Simulation summary

EAM (force field) gives Pd5Pt7Al4 (Amm2) (remark: doubtful) a B$_{0}$ of 224 GPa.

rVV10 gives a Ta-for-Mo substitution (next to 6 S) in orthorhombic ReMo$_{3}$S$_{6}$Se$_{2}$ (Imm2) (1/6 substitution) a N(E) within ~0.4 eV of E$_{F}$ of 0.180 states/eV per atom.

optB88-vdW predicts that Li substituting for Zn in CaZnHf2N4 (Cmcm) (1 in 4) (remark: doubtful: it includes the strain energy of another functional's geometry) has an energy of substitution of -0.48 eV.

In experiments on Ga3AlN4 (alloy, P63mc), the band gap is 3.95 eV (film, 106 nm, 300 K, spectroscopic ellipsometry). r2SCAN+D3(BJ) gives Ga3AlN4 (Cm) a theoretical E$_{g}$ (direct) of 2.868 eV.

r²SCAN gives the trigonal AlZnNi$_{4}$Zr$_{2}$ (10$\bar{1}$0) surface (P$\bar{3}$m1) (7.0 Å thick layer) a N(E) within ~0.2 eV of E$_{F}$ of 0.601 states/eV per atom.

HSE06 predicts that an Al-for-B substitution (site 1 of 2) in tetragonal Ga$_{3}$B$_{4}$P$_{7}$ (I$\bar{4}$m2) (with 12.5% aluminum) has a theoretical widest gap in the density of states around E$_{F}$ of 1.072 eV and a theoretical energy separation between the highest filled and lowest empty states of 1.072 eV.

rVV10 gives a neutral Tc-on-Cl antisite in CoTcCl6 (P-31m) (24-atom cell) (remark: doubtful: the cell isn't fully relaxed) a cell spin magnetic moment of 2 Bohr magnetons and a largest on-site spin moment of 2.361 Bohr magnetons.

LDA predicts that monoclinic Pb$_{2}$AgZnBa$_{2}$ (C2/m) (remark: doubtful: it includes the strain energy of another functional's geometry) has a ΔH$_{f}$ of -0.40 eV per atom.

r²SCAN predicts that the tetragonal AuV$_{8}$ (101) surface (I4/mmm) (8.7 Å thick layer) has an avg. NN distance r$_{NN}$ of 2.435 Å, a slab thickness between the outermost nuclei of 7.250 Å and a minimum nearest-neighbour distance of 2.257 Å.

PBEsol predicts that a Sb-for-S substitution (site 2 of 2) in orthorhombic silver gallium sulfide (1/16 substitution) has a cell spin magnetic moment of 1 Bohr magnetons and a largest on-site spin moment of 0.218 Bohr magnetons.

r²SCAN predicts that monoclinic In$_{2}$ZnCu$_{2}$Se$_{5}$ (Cm) has a mean bond length at the Se site for 4-fold coordination of 2.510 Å.

HSE06 predicts that As substituting for N (3-fold site) in P4N6O (Pnnm) (1 in 24) has a unit-cell edge length a of 6.117 Å, a b-axis length of 6.946 Å, a lattice constant c of 6.884 Å, a ⟨d⟩ from the doped site to its 3 NNs of 2.246 Å and a volume change per atom of 2.052 %.

HSE06 gives orthorhombic InGeI$_{3}$ (Cmcm) a theoretical E$_{g}$ (direct) of 2.406 eV.

PET-MAD-S 1.6 (machine-learned potential) gives a neutral C vacancy (next to 6 Hf) in rhombohedral Zr$_{2}$Hf$_{3}$C$_{4}$N (R$\bar{3}$m) (supercell size: 30 atoms, reference: pure elements) a formation energy E$_{f}$ of 1.56 eV.

HSE06 gives the tetragonal InCu$_{8}$ (100) surface (I4/mmm) (11.6 Å thick layer) a N(E) within ~0.2 eV of E$_{F}$ of 0.269 states/eV per atom.

HSE06 gives the orthorhombic TiBa$_{2}$S$_{3}$Se (010) surface (Immm) (9.8 Å thick layer) a conduction band minimum below the vacuum level of 3.57 eV.

PBEsol predicts that the rhombohedral HgMnSe$_{2}$ (11$\bar{2}$0) surface (R$\bar{3}$m) (10.0 Å thick layer) has a surface formation energy of 0.50 J/m².

HSE06 gives a Pt-for-Ir substitution in tetragonal CoIrSr$_{2}$Si$_{2}$ (P$\bar{4}$m2) (1/4 substitution) (remark: doubtful: it includes the strain energy of another functional's geometry) an energy of substitution of 0.02 eV.

HISS gives a sheet of Co2TeO3Cl2 (P21/m) (2 layers) a theoretical bandgap energy of 4.14 eV.

r2SCAN+SOC gives the cubic InCoIrSc (110) surface (F$\bar{4}$3m) (4.4 Å thick layer) (remark: doubtful) a N(E) within ~0.2 eV of E$_{F}$ of 0.609 states/eV per atom.

PET-OMAD-S (machine-learned potential) predicts that BaSb2P (C2/m) has a ΔH$_{f}$ of -0.51 eV per atom.

PBEsol gives the (001) surface of WRh2 (I41/amd) (17.2 Å film) a N(E) within ~0.2 eV of E$_{F}$ of 0.750 states/eV per atom.

r²SCAN gives a neutral Ti-on-Ni antisite defect (site 4 of 4) in tetragonal Ni$_{9}$TiSb$_{2}$ (P4/mmm) (48-atom supercell) an average displacement of first-nearest-neighbor atoms away from the defect site of 0.052 Å and a largest host-atom relaxation distance of 0.161 Å.

HSE06 gives the hexagonal PbMgSSe (11$\bar{2}$0) surface (P$\bar{6}$m2) (10.0 Å thick layer) a surface formation energy of 0.39 J/m².